First-principles data

cubic perovskite RbPbCl3 by PET-OMat-S (machine-learned potential) → volume 37 Å³ per atom
PtNiGe2 in P2_1/m by PBEsol → volume 15 Å³ per atom
WMoO6 in P2_1/m by PBE → volume 14 Å³ per atom
Rb2CaH4 in I4/mmm, -3% biaxial strain in the (110) plane by PET-MAD-S 1.6 (machine-learned potential) → volume 20 Å³ per atom; vs lab value: unstrained Rb2CaH4 (I4/mmm): volume 21.43 Å³/atom (diffraction)
24R-SiC in R3m, under uniaxial strain of -0.75% in the [11-20] direction by PET-OMat-S (machine-learned potential) → volume 10 Å³ per atom; vs lab value: unstrained SiC (24-layer polytype, R3m): volume 10.37 Å³/atom (diffraction)
AuCl in P4_2/ncm by MACE-MPA-0+D3(BJ) (machine-learned potential) → volume 26 Å³ per atom
InSe in I4/mcm, under uniaxial strain of -3% in the [001] direction by MACE-MPA-0 (machine-learned potential) → volume 29 Å³ per atom
Ti2IrNiSi2 in P21/m, -0.75% uniaxial strain along [001] by PBE → volume 14 Å³ per atom
CdHgSe2 in P-4m2, -3% biaxial strain in the (001) plane by Stillinger-Weber (force field) → volume 27 Å³ per atom
Pb2OF2 in Cmmm by PBEsol → volume 17 Å³ per atom; vs lab value: Pb2OF2 (P42/nmc): volume 19.02 Å³/atom (diffraction)
K6MnO4 in P6_3mc by PET-OMat-S (machine-learned potential) → volume 20 Å³ per atom
Co2PtSi6 in Immm, -1.5% biaxial strain parallel to (100) by PBEsol → volume 13 Å³ per atom
BaTiO2S in P4/mmm by PBE → volume 16 Å³ per atom
Sr2ZrTiO6 in P4/mcc, +3% biaxial strain parallel to (001) by PBEsol → volume 13 Å³ per atom
α-Fe2O3 in R-3c by PBE → volume 10 Å³ per atom; vs lab value: volume 10.04 Å³/atom (diffraction)
Al2Sc2InGa2N7 in Imm2 by PET-OMAD-S (machine-learned potential) → volume 10 Å³ per atom